Calculated properties

## ScCu2AlO4 (P-3m1)
HSE06 results
calculated min. direct gap: 3.653 eV

## Cd3S2Te (P3m1)
HSE06 results
calculated electronic band gap: 0.57 eV

## Ir2Cu (P4/mmm)
PET-OMat-S (machine-learned potential) results
remark: without LO-TO splitting
highest optical phonon frequency at Γ: 294 cm-1

## Cd2SnMgO4 (Pmm2), +1.6% biaxial strain in the (001) plane, other dimensions held
PBE results
ΔE vs. the undeformed cell: 3.778 meV/atom
avg. in-plane stress (+ = tension): 2.392 GPa

## KFeTe2 (No. 15)
r²SCAN results
direction-averaged hole mass m_h (harmonic mean): 0.765 m₀
largest local spin magnetic moment μ_spin: 3.113 μ_B

## NaCuSc2Te4 (No. 123)
AM05 results
calculated electronic band gap: 0.00 eV

## Mo2S3Te, 2D sheet, -3% biaxial strain in its plane
r²SCAN results
remark: doubtful
effective mass of electrons: 0.86 m₀

## NiNb2O6 (P42/mnm)
SevenNet-l3i5 (machine-learned potential) results
average volume per atom: 11.8 Å3/atom
expt.: NiNb2O6 (Pbcn): volume 11.09 Å³/atom (diffraction)

## Mg3ZnO4 (No. 123), -1.2% uniaxial strain along [001]
PBE results
a-axis length: 3.033 Å
c-axis lattice parameter: 8.435 Å
density: 4.329 g/cm³
mean nearest-neighbour distance: 2.101 Å
minimum first-shell distance around O: 2.083 Å
longest O–neighbour distance in the first coordination sphere: 2.145 Å

## GeSi3 (No. 26)
HSE06 results
calculated electronic band gap: 0.83 eV

## FeNiP (No. 6), +1% biaxial strain in the (010) plane
PBEsol results
remark: doubtful
density of states N(E) averaged over approximately E_F ± 0.2 eV: 0.471 states/eV per atom
spin polarization around the Fermi energy: -58.69 %

## SnSSe, 2D sheet, +3% biaxial strain in its plane
LDA results
remark: without LO-TO splitting
highest optical phonon frequency at Γ: 314 cm-1